DFT results

DFT-HSE06 run on KNaBeGeCl6 in R3, (0001) plane strained biaxially by +1% finished: strain component in the direction normal to (0001) = -1.460 %
AM05 run on LuPt2Ge2 in I4/mmm finished: density of states within about 0.4 eV of the Fermi energy = 0.515 states/eV per atom
DFT (LDA) run on MnAu5 in Pmmn, spin-polarized, FM finished: magnetization M = 0.71 μB/atom
HISS run on GdI3, sheet finished: ionization potential = 6.71 eV
DFT-r2SCAN run on Sc2FeVO6 in R3, (0001) plane strained biaxially by -2.4% (remark: doubtful) finished: magnetization M = 0.67 μB/atom
MACE-MPA-0 (machine-learned potential) run on InAl5P5Sb in Cm finished: lowest zone-centre optic mode frequency (negative when imaginary) = 68.13 cm⁻¹
PET-OMat-S (machine-learned potential) run on Y2Rh4In3 in P-3m1 finished: formation enthalpy = -0.60 eV/atom
TM run on WCo4Pt in F-43m (remark: doubtful) finished: formation enthalpy = -0.02 eV/atom
MVS run on Ag2ReCl6 in Fm-3m finished: magnetization M = 0.33 μB/atom
r2SCAN+D3(BJ) run on C18H12N6NiS4 in P-1, at a pressure of 4 GPa finished: lowest zone-centre optic mode frequency (negative when imaginary) = 52.86 cm⁻¹
DFT-PBEsol run on La4O3 in I4/mmm, (001) plane strained biaxially by -0.5% finished: volume = 19.0 A^3/atom
DFT-PBEsol run on Fe5Pt4Ni in Pmmm finished: longest Ni–X distance (X = first-shell neighbor) = 2.663 angstrom
DFT-HSE06 run on V7Ru in I4/mmm, under uniaxial strain of -4.5% in the [001] direction finished: volume = 12.8 A^3/atom
DFT-HSE06 run on CaTa7O9 in P4/mmm finished: volume = 12.5 A^3/atom
MACE-MPA-0 (machine-learned potential) run on Sr2Pd2TeSeO12 in C2 finished: volume = 14.2 A^3/atom
HSE03 run on Y3ScGeBiSe2 in Pm, using the Y3ScGeBiTe2 cell parameters finished: density of states within about 0.2 eV of the Fermi energy = 0.302 states/eV per atom
PET-OMat-S (machine-learned potential) run on Ti4InAs3 in P6_3/mmc, (11-20) plane strained biaxially by +3% finished: volume = 19.1 A^3/atom
DFT-r2SCAN run on Cu2ZnGeS4 in P-42m finished: volume = 18.5 A^3/atom
DFT-r2SCAN run on Ag2ZnGa2S5 in Cm, -1.5% biaxial (001) strain at constant perpendicular cell length finished: CBM effective mass = 0.19 m₀
DFT-HSE06 run on CaGeH6 in R-3 (remark: doubtful: it includes the strain energy of another functional's geometry) finished: formation enthalpy = 0.05 eV/atom
DFT-PBEsol run on KNaAl2Ge2 in P4mm, at a pressure of 6 GPa finished: calculated band-gap energy = 0.00 eV
M08-SO run on MoO3-II in P2_1/m, under uniaxial strain of +3% in the [100] direction finished: calculated band-gap energy = 6.98 eV [experiment: unstrained MoO3 (orthorhombic alpha-MoO3, Pnma): band gap = 3.2 eV]
HSE06+D3 run on AgNCO in P2_1/m, at a pressure of 1.5 GPa (remark: doubtful) finished: hole effective mass (harmonic mean over directions) = 1.441 m₀
DFT-PBEsol run on MgZrPd2 in I-4m2 finished: density of states within about 0.4 eV of the Fermi energy = 0.723 states/eV per atom, energy relative to the ordered P4/mmm structure = 23.05 meV/atom
DFT-HSE06 run on K3TaSeTe3 in R3m, +1% uniaxial strain along [0001], other dimensions held finished: CBM effective mass = 0.97 m₀
DFT-HSE06 run on Na2YSbTe4 in P2/m finished: calculated band-gap energy = 1.41 eV
DFT-r2SCAN run on Sc4AlSiNO8 in P21/c, on the lattice of Y4AlSiNO8 finished: calculated band-gap energy = 3.89 eV
DFT-PBEsol run on PuIr3B2 in P6/mmm finished: density of states within about 0.2 eV of the Fermi energy = 1.077 states/eV per atom, spin polarization around the Fermi energy = 87.98 %, highest spin moment of any atom = 4.801 Bohr magnetons
DFT-PBEsol run on Zr3HfO8 in Pmm2 finished: formation enthalpy = -3.57 eV/atom
WC run on PuAl3 in Pm-3m, +4.5% biaxial (001) strain at constant perpendicular cell length finished: magnetization M = 0.00 μB/atom
SevenNet-0 (machine-learned potential) run on MgTlO6I in P312 finished: shear modulus (VRH average) = 41.95 GPa, Young's modulus E in the Hill approximation = 110.0 GPa, C11 = 179.9 GPa, C12 = 85.19 GPa, C13 = 59.97 GPa, C33 = 124.7 GPa
GW (G0W0 from PBE) run on zincblende MgTe finished: calculated lowest direct bandgap = 3.711 eV [experiment: band gap = 3.5 eV (quoted in the Experimental column of Table 1)]